crystal  symmetry  system  functional  remark  result  lab value
KSr₂AsI₂  P6̄m2, No. 187  -  PBE+D2  -  heat of formation -1.59 eV per atom  -
Mo3ReS8  Pmm2  -1% uniaxial strain along [100]  PBE+D3(BJ)  -  D(E) averaged from about 0.4 eV below to about 0.4 eV above EF 0.233 states/eV per atom; strain energy 1.098 meV per atom; σ (uniaxial, tension positive) -1.915 GPa  -
LaYScAlO₆  R3, No. 146  +2.4% biaxial strain in the (10-10) plane  r²SCAN  -  strain energy 12.17 meV per atom; half-trace of the in-plane stress tensor (compression negative) 6.877 GPa  -
PbTiN₂  P4/nmm, No. 129  -  PET-OMAD-S (machine-learned potential)  -  min. optical phonon freq. at Γ (imag. as negative) 11.59 cm⁻¹  -
Nb₂Si₃C₃Sn₂  P3m1, No. 156  -  optB88-vdW  doubtful: it includes the strain energy of another functional's geometry  heat of formation 0.44 eV per atom  -
PbAl₂ZrO₆  R32, No. 155  on the lattice of BaAl2ZrO6  r²SCAN  -  average nearest-neighbor distance ⟨dNN⟩ 1.992 Å; average Pb-site bond length (12 nearest neighbors) 2.708 Å  -
NiAs-type niobium monosulfide  -  +2% biaxial strain in the (0001) plane  GGA-PBEsol  -  V/N 15.5 Å3/atom  unstrained NbS (P63/mmc): volume 15.42 Å³/atom (diffraction)
WMoSe₄  P6̄m2, No. 187  -  GFN1-xTB (tight binding)  -  computed smallest direct gap 1.283 eV  WMoSe4 (alloy, P63/mmc): smallest direct gap 1.56 eV (optical absorption at room temperature)
PbZnTe₂  P4̄m2, No. 115  -  revPBE+D3  -  V/N 37.8 Å3/atom  -
Zr2GeSiO8  Cmm2  on the lattice of Zr2TiSiO8  mBJ  -  mh* (harmonic average over directions) 2.598 m0  -
perovskite cesium cadmium fluoride  -  +3.6% uniaxial strain along [001], other dimensions held  PBE+D3  -  electron effective mass 0.39 m0  -
Au  Im-3m  -  MACE-MPA-0 (machine-learned potential)  -  V/N 18.2 Å3/atom  Au (Fm-3m): volume 16.88 Å³/atom (293 K, diffraction)
RbCaNi4As4  P4/mmm  -  GGA-PBE  -  heat of formation -0.51 eV per atom  -
Pt₂Pd₂GeSn  Pmmm, No. 47  -  SevenNet-l3i5 (machine-learned potential)  -  min. optical phonon freq. at Γ (imag. as negative) 63.71 cm⁻¹  -
CuPt-ordered InGaSb₂  R3m, No. 160  at 6 GPa  GGA-PBE  -  volumetric change -10.60 %  -
MoRuSiGe  Pmm2, No. 25  -  PET-OMat-S (machine-learned potential)  -  V/N 14.1 Å3/atom  -